compound & space group & system & functional & remark & electron effective mass [m0] & experiment \\
\hline
Sc2GaN3 & I4/mmm & -3% uniaxial strain along [001] & PBE & - & 0.26 & - \\
rutile-type silica & - & -1.2% uniaxial strain parallel to [110] & GLLB-SC & - & 0.46 & SiO2 (amorphous): electron mass 0.5 m_e (film, tunnelling effective mass, thermally grown thin oxide, Fowler-Nordheim tunnelling) \\
thallium chloride (TlCl) & Fm-3m & - & r2SCAN & - & 0.35 & TlCl (Pm-3m): electron mass 0.56 m_e (polaron mass, low temperature, cyclotron resonance) \\
ordered Si$_{0.5}$Ge$_{0.5}$ & P-6m2 & - & PBEsol & doubtful: the gap is so narrow that the bands may be inverted & 0.39 & - \\
3C-SiC & F-43m & -1.6% uniaxial strain along [110] & r2SCAN & - & 0.29 & unstrained SiC (zincblende, F-43m): electron mass 0.31 m_e \\
dolomite C$_2$CaMgO$_6$ & R-3 & -3% biaxial strain parallel to (0001), zero out-of-plane strain & PBE & doubtful & 2.05 & - \\
rock-salt BaS & Fm-3m & - & PBEsol & - & 0.42 & - \\
ordered Mg$_{0.5}$Zn$_{0.5}$O & P3m1 & +1.5% uniaxial strain parallel to [0001] & PBEsol+D3 & - & 0.25 & - \\
ordered Sc$_{0.75}$Al$_{0.25}$N & I4/mmm & under biaxial strain of +0.5% in the (001) plane & optB88-vdW & - & 0.24 & - \\
B$_2$NP & I-42d & +1.5% biaxial strain parallel to (110), zero out-of-plane strain & PBEsol & - & 0.34 & - \\
rock-salt SrSe & Fm-3m & +1.5% uniaxial strain along [001] & PBE & doubtful & 0.37 & - \\
BaMg$_2$Sb$_2$ & P-3m1 & 3 GPa & AM05 & - & 0.31 & - \\
wurtzite ZnS & P63mc & -3% uniaxial strain along [0001], other dimensions held & r2SCAN & - & 0.20 & unstrained ZnS (P63mc): electron mass 0.28 m_e (experimental value quoted from Madelung's 1992 compilation) \\
lithium antimonide (Li$_3$Sb) & Fm-3m & - & r2SCAN & - & 0.37 & - \\
Ca4TeS3 & Pm-3m & - & SCAN & - & 0.40 & - \\
Li$_8$OSe$_3$ & Pm-3m & - & r2SCAN & - & 0.43 & - \\
tetragonal zirconia & - & +2% uniaxial strain parallel to [110] & mBJ & - & 0.97 & - \\
zincblende aluminum phosphide & F-43m & -2% uniaxial strain parallel to [001] & PBEsol & doubtful: the result may have an error that comes from the set-up or the analysis & 0.34 & - \\
ordered Ge$_{0.25}$Si$_{0.75}$ & P3m1 & +1.6% biaxial strain parallel to (0001), zero out-of-plane strain & GFN1-xTB (tight binding) & - & 0.31 & - \\
YScAlN3 & P3m1 & - & RPBE & - & 0.28 & - \\
NaSe$_2$Y & R-3m & - & rSCAN & - & 0.50 & - \\
GaN$_2$Y & P-4m2 & - & PBEsol & - & 0.22 & - \\
rocksalt magnesium sulfide & - & - & PBEsol & - & 0.34 & - \\
germanium carbide (GeC) & R-3m & [1-100] axis strained by +3%, remaining dimensions unchanged & r2SCAN+D3(BJ) & - & 0.30 & - \\
CdCl2-type cadmium bromide & - & [11-20] axis strained by +4.5%, remaining dimensions unchanged & LDA & - & 0.24 & - \\
Li$_2$N$_2$Si & I4/mmm & in the Li$_2$CN$_2$ lattice & r2SCAN & - & 0.33 & - \\
Bi2O2Se & I4/mmm & - & PBEsol & - & 0.16 & electron mass 0.17 m_e (tetragonal anti-ThCr2Si2 type, single crystal, in the basal plane, Shubnikov-de Haas) \\
ordered Sc$_{0.5}$Al$_{0.5}$N & P4/mmm & -0.5% uniaxial strain parallel to [110] & PBE & - & 0.23 & - \\
ordered In$_{0.5}$Al$_{0.5}$P & P3m1 & under biaxial strain of -1.5% in the (0001) plane & PBEsol & - & 0.36 & - \\
ordered Ga$_{0.5}$In$_{0.5}$P & P-4m2 & - & MS2 & - & 0.10 & Ga0.5In0.5P (alloy, F-43m): electron mass 0.092 m_e (film, optically detected cyclotron resonance) \\
delafossite CuO$_2$Y & R-3m & - & PBE & doubtful & 0.73 & - \\
BiRbS$_2$ & R-3m & - & PBEsol & - & 0.23 & - \\